formula & symmetry & case & method & volume [Å^3/atom] & lab value \\
\hline
monoclinic HgSb$_2$Se$_2$Cl$_2$ & C2/m & - & PBEsol & 27.3 & - \\
hexagonal MgSc$_2$N & P6$_3$/mmc & - & r²SCAN & 17.8 & - \\
NaBC & P63/mmc & +3% biaxial strain in the (0001) plane & r²SCAN & 10.0 & - \\
MoIr3 & Pm-3m & - & PET-OMAD-S (machine-learned potential) & 14.2 & MoIr3 (P63/mmc): volume 14.29 Å³/atom (diffraction) \\
FeB-type HfSi & Pnma & +1.5% biaxial strain in the (100) plane & PBEsol & 17.0 & unstrained HfSi (Pnma): volume 16.97 Å³/atom (diffraction) \\
tetragonal Sn$_2$PbSSeTe & I4mm & - & r2SCAN+SOC & 29.2 & - \\
SiGe & Pmma & +1.5% biaxial strain in the (010) plane & PBEsol & 21.8 & - \\
V7Cr & I4/mmm & -1.5% biaxial strain in the (001) plane & r²SCAN & 12.8 & - \\
BCl$_{2}$KO$_{3}$Zn$_{2}$ & #155 & - & SevenNet-0 (machine-learned potential) & 21.6 & - \\
orthorhombic SrMgZn$_2$ & Amm2 & - & HSE06 & 25.5 & - \\
Lu2ScInGaN5 & Imm2 & - & SevenNet-0+D3(BJ) (machine-learned potential) & 12.0 & - \\
Cu5S4Te & R3m & - & MACE-MPA-0 (machine-learned potential) & 19.3 & - \\